intermetallic La3Os (Pnma) | DFT (r2SCAN) | net magnetization 0.00 μB/atom
Sr2GeAs2 (P21/c) | r2SCAN+rVV10 | heat of formation -1.05 eV/atom
Dion–Jacobson layered perovskite Nb2LaCsO7 | DFT (r2SCAN) | heat of formation -3.10 eV/atom
manganese titanium oxide (MnTi2O4) (P41) | r2SCAN+U+rVV10 | heat of formation -2.86 eV/atom
ThI2Cl2 (I41md) | r2SCAN+rVV10 | net magnetization 0.00 μB/atom
sodium praseodymium technetium oxide (NaPrTc2O6) (Pmn21) | DFT (r2SCAN) | heat of formation -2.28 eV/atom
ThBa3Po2O9 (P-3m1) | hybrid DFT (HSE06) | calculated electronic band gap 2.12 eV
manganese cobalt iridium germanide (MnCoIrGe) (P4/nmm) | DFT (r2SCAN) | maximum on-site magnetic moment 3.49 μ_B | spontaneous magnetization 1.14 T | abs(P(EF)) 91 % | energy gain of the FM state over the most stable alternative spin configuration 76 meV per magnetic atom
intermetallic CrAl4 (I4/m) | DFT (r2SCAN) | density ρ 3.53 g/cm³ | formation energy with respect to competing phases 58 meV per atom | E_coh 3.67 eV/atom | density of states at the Fermi energy 0.44 per eV per atom
Bi2SeSF2 (P4/nmm) | HSE06+D3 | heat of formation -1.30 eV/atom
LaNiIr4 (Ima2) | DFT (r2SCAN) | calculated electronic band gap 0.00 eV
rhombohedral BaBiO3 (R-3) | r2SCANh | net magnetization 0.00 μB/atom
lithium tin chloride (LiSnCl3) (R3c) | r2SCAN+rVV10 | heat of formation -1.56 eV/atom
MgAuBr (P-3m1) | r2SCAN+rVV10 | net magnetization 0.00 μB/atom
sodium tungsten chloride (Na2WCl6) (P21/c) | r2SCAN+rVV10 | maximum on-site magnetic moment 1.18 μ_B | spontaneous magnetization 0.00 T | energy gain of the FM state over the most stable alternative spin configuration -2 meV per magnetic atom
orthorhombic VCrO4 | r2SCAN+U | heat of formation -2.37 eV/atom
calcium beryllium hydride (CaBeH4) (Cmcm) | DFT (r2SCAN) | volume per atom 10.6 Å³ per atom
SrPo (Fm-3m) | HSEsol | volume per atom 38.8 Å³ per atom; vs experiment: volume 39.23 Å³/atom (diffraction)
CdSb4Te7 (P-3m1) | optB86b-vdW | density ρ 6.50 g/cm³ | density of states at the Fermi energy 0.00 per eV per atom
monoclinic Li2ZrO3 (C2/c) | r2SCAN0 | calculated electronic band gap 6.73 eV; vs experiment: smallest direct gap 5.5 eV (powder, UV-vis diffuse reflectance)
lithium tungsten nitride (LiWN2) (P63/mmc), no spin | DFT (r2SCAN) | modulus of elasticity in shear 80 GPa | Young's modulus of elasticity 208 GPa
Zr3Se2Br6 (P-3m1) | r2SCAN+rVV10 (remark: the magnetic order is undecided) | net magnetization 0.09 μB/atom
lithium copper hafnium selenide (Li2Cu2HfSe4) (P-42m) | DFT-PBE | density ρ 5.04 g/cm³ | formation energy with respect to competing phases 54 meV per atom | E_coh 3.87 eV/atom
barium molybdenum oxide (Ba4Mo2O7) (C2/m) | r2SCAN+U | volume per atom 17.1 Å³ per atom